formula, symmetry, method, computed E_gap [eV], experiment
AgNCO, Cmcm, HSE06, 3.20, optical gap = 4.0 eV (optical)